At the optPBE-vdW level, Pt2Ni2GeTi in P4mm (remark: doubtful: the average over energy may be far from the value at the Fermi level itself, and can even change the other way) shows a D(E) averaged from about 0.4 eV below to about 0.4 eV above EF of 0.473 states/eV per atom.
According to PBEsol+D3, AgTeO3 in C2/m has a D(E) averaged from about 0.4 eV below to about 0.4 eV above EF of 0.414 states/eV per atom.
According to PBEsol, a neutral Ta-on-Ge antisite (next to 1 Ge, 3 Hf and 5 Ta) in Ta3Hf2Ge4 in P21/c (36-atom simulation cell) has a D(E) averaged from about 0.4 eV below to about 0.4 eV above EF of 0.382 states/eV per atom.
According to rev-vdW-DF2, a neutral Se vacancy in SrCaSSe in R3m (28-atom cell, from the pure elements) (remark: doubtful: it includes the strain energy of another functional's geometry) has an E_form of 4.68 eV.
According to PBEsol, SnNiMg14 in Amm2 has a D(E) averaged from about 0.4 eV below to about 0.4 eV above EF of 0.406 states/eV per atom.
According to LDA, the neutral Si vacancy (site 2 of 2) in MoSi3C4 in Pmm2 (32-atom simulation cell) has a D(E) averaged from about 0.4 eV below to about 0.4 eV above EF of 0.378 states/eV per atom.
According to r2SCAN, Ta substituting for In in Nb3In in Pm-3n (1 in 8) has a cell parameter a of 5.301 angstrom, a ⟨dNN⟩ (dopant site, 12-fold coordination) of 2.931 angstrom and a relative change in mean atomic volume of -0.291 %.
According to PET-OMat-S (machine-learned potential), Pd-site Be (site 2 of 2) in TiAl3-type InPd3 (site fraction 1/24) has a ΔE_sub of 0.58 eV.
According to r2SCAN, V3SrBa2O9 in P-3m1 (remark: doubtful: the cell and its end members may not have kept one structure) has a ΔE_mix vs. Pm-3m BaVO3 and Pm-3m SrVO3 of 1.771 meV/atom.
According to rev-vdW-DF2, the CaSr4Ba (110) surface in P4/mmm (13.3 Å thick film) has a D(E) averaged from about 0.2 eV below to about 0.2 eV above EF of 1.323 states/eV per atom.
At the rVV10 level, Zn-site In in ZnSbI in C2/c (site fraction 1/10) shows a calculated energy gap between occupied and unoccupied states of 0.000 eV.
At the LDA level, a neutral H interstitial in NiMn2Ge in P4/mmm (32-site supercell, all Δμ = 0 relative to the elemental phases) (remark: doubtful: it includes the strain energy of another functional's geometry) shows an E_form of -0.90 eV.
According to LDA, Au6Ag2In in C2/m (remark: doubtful: it includes the strain energy of another functional's geometry) has a formation energy from the elements of -0.06 eV atom⁻¹.
When LaBr3 (P63/m) is measured, the band gap is 5.9 eV. According to sX-LDA, hexagonal LaBr3 in P63/m has a calculated minimum direct band gap of 4.284 eV.
At the LDA level, the neutral N vacancy (site 1 of 4) in InSc2N3 in Pmmm (24-atom simulation cell) shows a calculated width of the largest electronic gap close to EF of 0.260 eV and a calculated energy gap between occupied and unoccupied states of 0.000 eV.
According to optB88-vdW, IrHf6Sb2 in P31m has a D(E) averaged from about 0.4 eV below to about 0.4 eV above EF of 0.650 states/eV per atom.
According to r2SCAN, Te-site As in CsCl-type BaTe (site fraction 1/16) (remark: doubtful: the moment doesn't fit the electron count, so bands are partly filled on this k-mesh) has a total magnetization of the cell of 0.778 μB and a max. atomic spin moment ms of 0.401 μB.
According to r2SCAN, the Pd4HfMg3 (110) surface in P4/mmm (6.9 Å thick film) has a surface formation energy of 1.30 J m⁻².
According to SG4, the neutral Ru vacancy (next to 4 Al, 1 Ta and 3 Ti) in Al3Ru6Ta2Ti in P-3m1 (36-site supercell, all Δμ = 0 relative to the elemental phases) (remark: doubtful: it includes the strain energy of another functional's geometry) has an E_form of 2.95 eV.
At the LDA level, As-site S (site 6 of 6) in AlBAs2 in P1 (site fraction 1/24) shows a calculated width of the largest electronic gap close to EF of 0.556 eV and a calculated energy gap between occupied and unoccupied states of 0.000 eV.
According to HSE06, P-site As (10-fold site) in Cu2RbCs3P2 in Pm (site fraction 1/8) has a calculated width of the largest electronic gap close to EF of 1.575 eV and a calculated energy gap between occupied and unoccupied states of 1.575 eV.
According to PBEsol, HfGeSi2O8 in Cmm2 has a bulk modulus of 248 GPa.
According to PET-MAD-S 1.6 (machine-learned potential), a neutral Ba vacancy (site 2 of 2) in Ba3Sc2TaO9 in P-3m1 (30-atom cell, from the pure elements) has an E_form of 10.52 eV.
At the r²SCAN+D3(BJ)-ATM level, a neutral Ga-on-As antisite in Ga4NP2As in P3m1 (32-site supercell, all Δμ = 0 relative to the elemental phases) shows an E_form of 1.56 eV.
Measurements on undoped InYO3 (P63cm) find a band gap of 3.8 eV (powder, diffuse reflectance edge). According to HSE06, O-site Si (site 3 of 4) in InYO3 in P63cm (site fraction 1/18) has a calculated width of the largest electronic gap close to EF of 1.851 eV and a calculated energy gap between occupied and unoccupied states of 0.000 eV.
At the PBEsol level, Hg5BeTe6 in Cm shows a bulk modulus of 44 GPa.
At the r²SCAN+SOC level, CuCa2O3 in Immm shows a D(E) averaged from about 0.4 eV below to about 0.4 eV above EF of 0.123 states/eV per atom.
According to r2SCAN, GaNi6Mn in P-6m2 has a calculated band gap Eg of 0.00 eV.
At the PBEsol level, the (11-20) surface of Mg6Pd2Zn in P-3m1 (9.2 Å film) (remark: doubtful) shows a D(E) averaged from about 0.2 eV below to about 0.2 eV above EF of 0.384 states/eV per atom.
According to HSE06+D3(BJ), an atomically thin sheet of W2S3Te in C2/m (3L) has a calculated minimum direct band gap of 1.858 eV and an orientationally averaged effective hole mass (harmonic average) of 0.663 m0.
At the r2SCAN level, a neutral Ge-on-I antisite (site 1 of 2) in Sr4GeTeI2 in P2/m (32-atom simulation cell) (remark: doubtful: the moment doesn't fit the electron count, so bands are partly filled on this k-mesh) shows a calculated width of the largest electronic gap close to EF of 0.437 eV and a calculated energy gap between occupied and unoccupied states of 0.000 eV.
According to r²SCAN+D3(BJ), the AuRbCsCl (11-20) surface in R3m (12.0 Å thick film) has a surface formation energy of 0.27 J m⁻².